DFT results

a (10-11)-oriented LaBiO₃ surface (R-3) (film thickness 10.2 Å) was studied in DFT (r2SCAN), where its mean nearest-neighbour (NN) spacing equals 2.137 Å, its slab thickness d between the centres of the outermost atoms equals 9.427 Å and its min. internuclear distance equals 2.081 Å.
The Ni_{Pd} defect (4-fold site) in Pd₃Te₄ (I4₁/amd) (site fraction 1/12) was studied in TM, where its electronic DOS in a window of about ±0.4 eV centered on the Fermi energy equals 0.583 states/eV per atom.
The Pt_{Pd} defect in Y₂RhPd (P4/mmm) (site fraction 1/8) was studied in MACE-MPA-0 (machine-learned potential), where its energy of substitution equals -0.67 eV.
a (100)-oriented SrMgSi surface (Pnma) (film thickness 15.5 Å) was studied in DFT (r2SCAN), where its mean nearest-neighbour (NN) spacing equals 2.876 Å, its slab thickness d between the centres of the outermost atoms equals 14.61 Å and its min. internuclear distance equals 2.574 Å.
Within PET-OMAD-S (machine-learned potential), Ir2Rh3Pt2 (C2/m) is found to have a bulk modulus K of 316 GPa.
Cl substituting for P in zinc-blende AlP (F-43m) (1 in 27) was studied in hybrid DFT (HSE06), where its theoretical energy separation between the highest filled and lowest empty states equals 0.239 eV.
K₂RuBr₆ (Fm-3m) was studied in DFT (r2SCAN), where its a-axis length equals 10.33 Å.
Cd substituting for Cu (site 1 of 2) in NiCu3O6 (Cmmm) (1 in 9) was studied in DFT (r2SCAN), where its a-axis length equals 7.421 Å, its lattice parameter b equals 9.653 Å, its cell parameter along the c axis equals 2.848 Å, its average nearest-neighbor distance at the 4-coordinate dopant site equals 2.048 Å and its relative change in volume per atom equals 4.668 %.
Within hybrid DFT (HSE06), a (010)-oriented Mg₄La₂PtPd surface (Amm2) (film thickness 10.7 Å) is found to have an electronic DOS in a window of about ±0.2 eV centered on the Fermi energy of 0.616 states/eV per atom.
The Ga_{Zn} defect in wurtzstannite Cu₂ZnSnS₄ (site fraction 1/4) was studied in hybrid DFT (HSE06), where its theoretical energy separation between the highest filled and lowest empty states equals 0.000 eV.
a (110)-oriented Cu₂SiO₃ surface (Cmc2₁) (film thickness 4.7 Å) was studied in DFT (r2SCAN), where its surface formation energy equals 0.57 J/m².
a (010)-oriented SnGe₄Si surface (Cm) (film thickness: 4.1 Å, termination: H) was studied in GAM, where its ionization potential equals 4.82 eV.
When MgZn3O4 (alloy, P63mc) is measured, the band gap is 3.83 eV (film, optical absorption). The N_{O} defect (site 1 of 4) in MgZn₃O₄ (Pmc2₁) (with 6.25% nitrogen) was studied in hybrid DFT (HSE06) (remark: doubtful), where its theoretical widest gap in the density of states around EF equals 1.875 eV.
Experimentally, ZnV2O6 (C2) has a volume of 11.07 Å³/atom (diffraction). ZnV₂O₆ (Amm2) was studied in PBEsol+U, where its cell volume per atom equals 15.1 Å^3/atom.
Within DFT (LDA), B substituting for Si (site 6 of 11) in SnSi11 (Pm) (1 in 22) is found to have a theoretical energy separation between the highest filled and lowest empty states of 0.000 eV.
Pd₂TeSe₆ (P-31m) was studied in DFT (PBEsol) (remark: doubtful: it relaxed to a cell whose proportions differ from the given one's by over 8%), where its elastic modulus C33 equals 80.73 GPa, its elastic modulus C44 equals 41.73 GPa, its polycrystalline Poisson's ratio ν (Hill average) equals 0.333, its polycrystalline longitudinal elastic wave velocity vl equals 3.982 km s⁻¹, its polycrystalline shear wave velocity equals 1.991 km s⁻¹ and its Debye temperature from elastic wave velocities equals 241.8 K.
The neutral Nᵢ defect in Cr₈Co (I4/mmm) (periodic cell with 27 atoms) was studied in PBEsol+DMFT, where its largest long-lived d-shell local moment in the paramagnetic state equals 0.660 Bohr magnetons and its maximum equal-time d-shell moment equals 1.977 Bohr magnetons.
A neutral Ti-on-Zr antisite in Ti4Zr2C5 (R-3m) (33-atom cell, from the pure elements) was studied in r²SCAN+SOC (remark: doubtful: it includes the strain energy of another functional's geometry), where its E_form equals 0.74 eV.
Within DFT (r2SCAN), Y₃LuNi₁₆Cd₄ (P-43m) is found to have an electronic DOS in a window of about ±0.4 eV centered on the Fermi energy of 0.788 states/eV per atom and an energy of mixing ΔE_mix (reference states: YNi₄Cd and LuNi₄Cd, both in space group F-43m) of 0.210 meV per atom.
Within OFR2, the neutral v_{Rh} defect in TiRh₄Al₃ (P4/mmm) (32-atom supercell, elemental reference states) (remark: doubtful: it includes the strain energy of another functional's geometry) is found to have an E_form of 1.66 eV.
a (110)-oriented Ba₈Pt₃Pd₂ surface (C2/m) (film thickness 7.6 Å) was studied in hybrid DFT (HSE06), where its theoretical band gap equals 0.00 eV.
A (0001) surface slab of Fe₇Ni₂ (thickness ≈ 7 Å, indexed as {111} in the underlying cubic cell, Ru substituted for the outermost Fe) was studied in hybrid DFT (HSE06), where its total magnetic moment per atom equals 2.29 Bohr magnetons per atom.
Within r²SCAN+D3(BJ)-ATM, a (010)-oriented Sc₃Cu surface (Pnma) (film thickness 4.3 Å) is found to have an electron work function of 3.06 eV.
Experimentally, MnPd3 (I4/mmm) has an ordered moment of 4 μB (powder, for Mn, neutron diffraction). MnPd3 (P63/mmc) was studied in hybrid DFT (HSE06), where its electronic DOS in a window of about ±0.4 eV centered on the Fermi energy equals 0.480 states/eV per atom, its spin polarization near the Fermi level equals -49.75 % and its maximum local spin moment equals 4.469 Bohr magnetons.
Within SevenNet-0 (machine-learned potential), a (110)-oriented MoRu₂Ni₂ surface (I4mm) (film thickness 3.7 Å) is found to have a surface formation energy of 2.06 J/m².
When ZnSe (F-43m) is measured, the ionisation energy is 6.76 eV. Within DFT (r2SCAN), a (010)-oriented ZnSe surface (Pmmn) (film thickness 18.4 Å) is found to have an ionization potential of 5.84 eV.
a (110)-oriented RuIr₂NiAl₄ surface (P4mm) (film thickness 4.2 Å) was studied in DFT (r2SCAN), where its mean nearest-neighbour (NN) spacing equals 2.498 Å, its slab thickness d between the centres of the outermost atoms equals 2.205 Å and its min. internuclear distance equals 2.428 Å.
CrV₂MoN₄ (P3m1) was studied in hybrid DFT (HSE06) (remark: doubtful: it includes the strain energy of another functional's geometry), where its formation energy equals -0.67 eV/atom.
a (001)-oriented LaRuIn₄ surface (Pmma) (film thickness 14.8 Å) was studied in hybrid DFT (HSE06), where its electronic DOS in a window of about ±0.2 eV centered on the Fermi energy equals 0.374 states/eV per atom.
Within DFT (r2SCAN), the Ce_{Zr} defect in cubic perovskite BaZrO₃ (site fraction 1/7) is found to have an energy of substitution of 1.24 eV.
Within r²SCAN+SOC, Nb substituting for Pd in TiPdGe (P31m) (1 in 9) (remark: doubtful: it includes the strain energy of another functional's geometry) is found to have an energy of substitution of 0.33 eV.
Within DFT (PBEsol), Ni₅Si (P-62m) is found to have an electronic DOS in a window of about ±0.4 eV centered on the Fermi energy of 1.325 states/eV per atom.